Simulation summary

Pb2AlTaO6 (space group Fm-3m, #225), -3% biaxial strain in the (001) plane / r2SCAN meta-GGA / average volume per atom 12 Å^3/atom
Ag3AsO4 (silver orthoarsenate) (space group P-43n, #218), +1% biaxial strain in the (001) plane / DFT (PBEsol) / average volume per atom 14 Å^3/atom [experiment: unstrained Ag3AsO4 (P-43n): volume = 14.31 Å³/atom (diffraction)]
Cd2ZnS2Se (space group Imm2, #44) / r2SCAN meta-GGA / average volume per atom 24 Å^3/atom
Ta2Ni (space group Fmmm, #69) / HSE06 hybrid DFT / average volume per atom 15 Å^3/atom [experiment: Ta2Ni (I4/mcm): volume = 15.69 Å³/atom (diffraction)]
SnSiGe2 (space group R3m, #160), +3% biaxial strain in the (0001) plane / GFN1-xTB (tight binding) / average volume per atom 26 Å^3/atom
BaSrSn2N4 (space group I-4), +1% uniaxial strain along [110] / r2SCAN meta-GGA / average volume per atom 18 Å^3/atom
L10 CoPt (space group P4/mmm, #123), +1% uniaxial strain along [001] / DFT (PBEsol) / average volume per atom 13 Å^3/atom [experiment: unstrained CoPt (P4/mmm): volume = 13.34 Å³/atom (diffraction)]
Ba4MgZn3Ge4 (space group I-42m, #121) / HSE06 hybrid DFT / average volume per atom 27 Å^3/atom
Pb3ZnSTe3 (space group R3m, #160) / PET-OMAD-S (machine-learned potential) / average volume per atom 35 Å^3/atom
TiOs2Sn (space group Fm-3m, #225) / rSCAN / average volume per atom 16 Å^3/atom
Zr2VMo (space group R-3m) / r2SCAN meta-GGA / average volume per atom 19 Å^3/atom
In2AlBP4 (space group Amm2, #38) / DFT (PBEsol) / average volume per atom 20 Å^3/atom
As2SSe2 (space group R-3m, #166) / HSE06+D3 / average volume per atom 22 Å^3/atom
SrPdZnAl2 (space group I4mm, #107) / r²SCAN-L / average volume per atom 20 Å^3/atom
MnCo2Ga3 (space group P4/mmm, #123), -2.4% biaxial strain in the (110) plane / PET-OMat-S (machine-learned potential) / average volume per atom 12 Å^3/atom
Na3TaSe2S2 (space group Fmm2, #42) / r2SCAN meta-GGA / average volume per atom 30 Å^3/atom